{"formula": "BaIrF6", "sg": "R-3m", "case": "-0.75% biaxial strain in the (11-20) plane", "xc": "GGA-PBEsol", "atomic volume [Å3/atom]": 14, "measured": "unstrained BaIrF6 (R-3): volume 14.38 Å³/atom (293 K, diffraction)"}
{"formula": "ordered KI0.5Br1.5", "sg": "C2/m", "xc": "HSE", "atomic volume [Å3/atom]": 44}
{"formula": "ScTe", "sg": "P63/mmc", "case": "(0001) biaxial strain, ε = +1.6%", "xc": "TM", "atomic volume [Å3/atom]": 25, "measured": "unstrained ScTe (P63/mmc): volume 24.71 Å³/atom (293 K, diffraction)"}
{"formula": "CuLi", "sg": "Pm-3m", "xc": "HSE12s+SOC", "atomic volume [Å3/atom]": 13}